DFT results

Q: What does rigid-ion Morse (force field) give for Mg₂Zn₅O₇ in Imm2, No. 44 (ordering with Imm2 symmetry, 29% of pairs unlike)?
A: The polycrystalline shear modulus in the Voigt-Reuss-Hill approximation is 35.58 GPa, the E_VRH is 98.52 GPa, the ν_VRH is 0.385, the polycrystalline longitudinal sound velocity is 6.217 km/s, the speed of sound (shear waves, polycrystal) is 2.693 km/s and the Debye temperature derived from elastic moduli is 398.0 K.

Q: What does r2SCANh+SOC give for antiperovskite Ba₃SnO ((001)-plane biaxial strain: -1.5%)?
A: The volume per atom is 31.9 Å3/atom.
Experimentally, unstrained Ba3SnO (Pm-3m) has a volume of 32.34 Å³/atom (diffraction).

Q: What does PBEsol give for NaMgYI₆ in P312, No. 149?
A: The hole eff. mass (directional harmonic avg.) is 0.891 mₑ, the polycrystalline shear modulus in the Voigt-Reuss-Hill approximation is 6.87 GPa, the E_VRH is 17.92 GPa, the elastic tensor component C11 is 30.07 GPa and the elastic tensor component C12 is 13.71 GPa.

Q: What does GLLB-SC give for CuCNS in P63mc (-0.8% uniaxial strain along [1-100])?
A: The hole eff. mass (directional harmonic avg.) is 0.729 mₑ.

Q: What does HSE06 give for Pb₂Zn₂SeTe₃ in P4̄m2, No. 115 (6 GPa)?
A: The theoretical electronic band gap is 0.00 eV.

Task: estimate the HSE06 result for LaCoNb₂O₇Br in P4/mmm, No. 123 (+1.5% (001) biaxial strain, out-of-plane dimension fixed).
Answer: largest single-site spin moment (m_max) 2.709 μ_B

Q: What does PBEsol give for K₂AgAuS₂ in C2/m, No. 12?
A: The electron effective mass is 0.40 mₑ.

Q: What does MACE-MPA-0 (machine-learned potential) give for Al₄Zr₂C₅ in R3̄m, No. 166 ((101̄0)-plane biaxial strain: +1.5%)?
A: The E(ε) − E(0) is 6.087 meV/atom and the avg. in-plane stress (+ = tension) is 5.251 GPa.

Q: What does PBEsol give for calcium borophosphate in P3₂21, No. 154?
A: The energy at which optical absorption first reaches 10 per micrometre is 7.106 eV, the 589 nm reflectivity is 7.669 %, the refractive index at a wavelength of 589 nm is 1.766, the imaginary part of the refractive index at 589 nm is 0.000, the refractive index at a wavelength of 193 nm is 2.119 and the imaginary part of the refractive index at 193 nm is 0.016.

Q: What does revTPSS give for MgHg₂S₃ in Cc, No. 9?
A: The theoretical minimum vertical band gap is 0.797 eV.

Task: estimate the r²SCAN result for BaSi₇P₁₀ in P1, No. 1 ((001)-plane biaxial strain: -0.8%).
Answer: theoretical minimum vertical band gap 1.114 eV

Task: estimate the LDA result for hexagonal close-packed rhodium.
Answer: electronic density of states near the Fermi level (within about 0.2 eV) 1.581 states/eV per atom

Task: estimate the r²SCAN result for Ge₂SeTe in P4/mmm, No. 123.
Answer: E_form -0.03 eV atom⁻¹

Task: estimate the PBEsol result for Mn2FeAs in F-43m (+3% biaxial strain in the (110) plane, other dimensions held) (remark: doubtful).
Answer: total magnetic moment per atom 0.75 Bohr magnetons per atom

Q: What does WC give for HgZn4Te5 in R3m (-1% uniaxial strain along [0001])?
A: The hole eff. mass (directional harmonic avg.) is 0.173 mₑ.

Q: What does r²SCAN give for Ru2Si3Ge in Pn-3m (on the lattice of Co2Si3Ge)?
A: The electronic density of states near the Fermi level (within about 0.4 eV) is 0.493 states/eV per atom.

Q: What does PBEsol give for EuAgTeF in P4/nmm, No. 129 ([110] axis strained uniaxially by -3%)?
A: The mean transverse normal strain is 1.169 %.

Task: estimate the MGGAC result for europium(II) iodide in Pnma, No. 62.
Answer: electron effective mass 0.75 mₑ

Q: What does EV93 give for Fe₃Co₄Ge₂ in P3̄m1, No. 164?
A: The theoretical electronic band gap is 0.00 eV.

Task: estimate the GW (G0W0@LDA) result for yttrium tantalate in P4̄m2, No. 115.
Answer: theoretical minimum vertical band gap 4.349 eV
Experimentally, YTaO4 (C2/c) has an optical gap of 5.0 eV (single crystal, absorption edge from Tauc plots of polarized transmittance).

Q: What does mBEEF give for Sc₄AlInSi₄ in P4/m, No. 83?
A: The electronic density of states near the Fermi level (within about 0.2 eV) is 0.319 states/eV per atom.

Task: estimate the HSE06 result for FePdS₂ in P6̄m2, No. 187 (8 GPa).
Answer: theoretical electronic band gap 0.00 eV

Task: estimate the PET-OMAD-S (machine-learned potential) result for Li₃MgCd₄ in P4̄m2, No. 115.
Answer: incompressibility 45 GPa

Q: What does rVV10 give for C₃₄H₄₄ in P1̄, No. 2 (remark: doubtful: the cell isn't fully relaxed)?
A: The volume per atom is 8.1 Å3/atom.
Experiment gives it a volume of 8.63 Å³/atom (223 K, diffraction).

Q: What does PBEsol give for InAl₅PAs₅ in P3m1, No. 156?
A: The electron effective mass is 0.41 mₑ.

Q: What does LAK give for fergusonite yttrium niobate ((010)-plane biaxial strain: -2.25%)?
A: The theoretical minimum vertical band gap is 4.514 eV.
As measured, YNbO4 (C2/c) has an optical gap of 4.4 eV (at an unstated temperature, from Tauc plots of transmittance, on a single crystal).

Task: estimate the CHGNet 0.3.0 (machine-learned potential) result for scheelite-type zirconium silicate ((110)-plane biaxial strain: +0.75%).
Answer: volume per atom 10.3 Å3/atom
When unstrained ZrSiO4 (I41/a) is measured, the volume is 9.81 Å³/atom (diffraction).

Q: What does PBEsol give for BAl₆P₂As₅ in Imm2, No. 44 ((001)-plane biaxial strain: +0.5%)?
A: The theoretical minimum vertical band gap is 0.566 eV.

Task: estimate the SevenNet-0 (machine-learned potential) result for Co2Pd5Ni5 in C2/m.
Answer: polycrystalline shear modulus in the Voigt-Reuss-Hill approximation 49.56 GPa, E_VRH 136.7 GPa, ν_VRH 0.379, polycrystalline longitudinal sound velocity 5.037 km/s, speed of sound (shear waves, polycrystal) 2.220 km/s and Debye temperature derived from elastic moduli 317.4 K

Task: estimate the SOGGA result for Na₂FeH₄ in Fmmm, No. 69 (spiral magnetic structure, 120° turn angle) (remark: doubtful: it includes the strain energy of another functional's geometry).
Answer: energy relative to the FM-initialized state 70.68 meV per Fe atom

Q: What does PBEsol give for Al2BAs3 in Imm2 (+2.25% shear strain between [001] and [100])?
A: The E(ε) − E(0) is 1.984 meV/atom and the shear component of the stress tensor is 1.445 GPa.

Task: estimate the TASK result for MgZnSe2 in R3m (+2.4% biaxial strain in the (10-10) plane).
Answer: electron effective mass 0.21 mₑ